DFT results

| formula | space group | case | measured | functional | computed band gap [eV] |
|---|---|---|---|---|---|
| ordered W0.75Mo0.25O3 | #38 | +2.4% uniaxial strain along [010] | - | PBE0@PBE | 2.57 |
| KMoS2 | P-1 | +2% uniaxial strain along [100], other dimensions held | - | SCAN | 0.96 |
| Y4AsO4Cl | #10 | +1% uniaxial strain along [010] | - | PBE0@PBE | 2.59 |
| CaY2Ta2O9 (calcium yttrium tantalum oxide) | #139 | at 4 GPa | - | PBEsol | 2.03 |
| Na2NiAlF7 | Imma | +2.4% shear strain between [100] and [001] | - | HSE06 | 6.33 |
| BN | F-43m | -2.4% biaxial strain in the (001) plane, other dimensions held | unstrained BN (cubic, F-43m): band gap = 6.4 eV | GFN1-xTB (tight binding) | 10.12 |
| ordered Zr0.5Ti0.5O2 | #119 | -1% biaxial strain in the (001) plane | unstrained Zr0.5Ti0.5O2 (alloy, Pbcn): band gap = 3.65 eV (diffuse reflectance at room temperature) | HSE06 | 3.94 |
| Hf2PtSnS8 | - | sheet | - | HSE06 | 1.78 |